Simulation summary

According to rVV10, trigonal TiSnTe4 (No. 156) has a heat of formation of -0.3 eV per atom.
At the BEEF-vdW level, V3Ni (Pm-3n) shows a volume of 13 Å³ per atom.
At the DFT-LDA level, trigonal Cd2Zn2S3Se (No. 156) shows a calculated Eg^dir of 0.550 eV.
At the PET-OMat-S (machine-learned potential) level, cubic Nb4Rh4Sn3Sb (No. 215) (-1% biaxial strain in the (111) plane) shows a volume of 20 Å³ per atom.
According to r2SCAN meta-GGA, orthorhombic Cd5BeS4Se2 (No. 25) (remark: without LO-TO splitting) has a top zone-centre optical mode of 500 1/cm.
At the r2SCAN+D4 level, AgAlSiS4 (I-4) (+0.5% biaxial strain in the (001) plane) (remark: without LO-TO splitting) shows a top zone-centre optical mode of 529 1/cm.
At the r2SCAN meta-GGA level, tetragonal Rh2ZnGe (No. 123) shows a heat of formation of -0.5 eV per atom.
At the PET-OMat-S (machine-learned potential) level, tetragonal MgCu2PbTe4 (No. 121) shows a volume of 31 Å³ per atom.
According to HSE06 hybrid DFT, monoclinic Sc2CuAgSe4 (No. 8) (at 1.5 GPa) has a calculated Eg^dir of 1.794 eV.
At the HSE06 hybrid DFT level, CsCl-type RuAl (+1.5% biaxial strain in the (110) plane) shows a calculated bandgap of 0.0 eV. Experiment gives unstrained RuAl (Pm-3m) a band gap of 0 eV (metallic, no gap).
At the SevenNet-l3i5+D3(BJ) (machine-learned potential) level, pyrophyllite dehydroxylate (Al2Si4O11) (+1.5% uniaxial strain along [010]) shows a ΔE vs. the undeformed cell of 1.425 meV/atom and a uniaxial stress (tension positive) of 2.351 GPa.
At the mBEEF level, tetragonal Ba2HfSe4 (No. 139) (+1.5% biaxial strain in the (001) plane) shows a calculated bandgap of 0.9 eV.
At the TPSS level, monoclinic InGa2AlSbP3 (No. 6) (remark: doubtful: it includes the strain energy of another functional's geometry) shows a mixing enthalpy with respect to Pm Ga3AlSbP3 and Pm In3AlSbP3 of -7.754 meV/atom.
At the PET-MAD-S 1.6 (machine-learned potential) level, tetragonal NaGaSe2 (No. 122) shows a c11 of 62.75 GPa, a c12 of 24.04 GPa, a c13 of 26.49 GPa, a c33 of 25.40 GPa and a c44 of 18.45 GPa.
At the PBEsol+D3(BJ) level, tetragonal SrAgSi3 (No. 107) (+2.4% biaxial strain in the (110) plane) shows a density of states within about 0.2 eV of the Fermi energy of 0.226 states/eV per atom, a ΔE vs. the undeformed cell of 8.881 meV/atom and an average in-plane stress (tensile positive) of 3.197 GPa.
According to HSE06+BSE, hexagonal BaMgCO3F2 (No. 176) has an Eb (lowest direct exciton) of 3.302 eV and a refractive index n at 589 nm with electron-hole interaction of 1.689.
At the GGA-PBEsol level, tetragonal YHfCu (No. 129) shows a heat of formation of -0.1 eV per atom.
According to MS-B86bl, CoNiAgAl (Pmm2) has a density of states within about 0.2 eV of the Fermi energy of 0.570 states/eV per atom, an average band velocity magnitude at EF of 4.109 10⁵ m/s, a spin polarization ratio near the Fermi energy of -42.64 % and a largest atomic spin magnetic moment of 1.688 μB.
At the WC level, AlVO4 (P2/c) (at 3 GPa) shows a volume of 9 Å³ per atom.
According to GGA-PBEsol, tetragonal Zr2Pt2GaSb (No. 122) has a hole effective mass (harmonic mean over directions) of 0.610 m0, a modulus of rigidity (Hill average) of 63.32 GPa, a Hill Young's modulus EH of 166.3 GPa, a c11 of 217.4 GPa and a c12 of 115.1 GPa.
At the DFT-LDA level, tetragonal TiAu2 (No. 139) shows a magnetization M of 0.1 Bohr magnetons per atom.
According to GGA-PBEsol, GaBAsSb (Pmm2) has a heat of formation of 0.2 eV per atom.
At the GGA-PBEsol level, trigonal NbGaF6 (No. 149) (+1.6% biaxial strain in the (0001) plane) (remark: doubtful) shows a volume of 19 Å³ per atom.
According to r2SCAN meta-GGA, W2InSi3 (P4mm) has an average nearest-neighbor distance of 2.608 Å, an a of 3.242 Å, a cell length c of 8.604 Å and a mean distance d_avg of the 10 nearest atoms from the In site of 2.909 Å.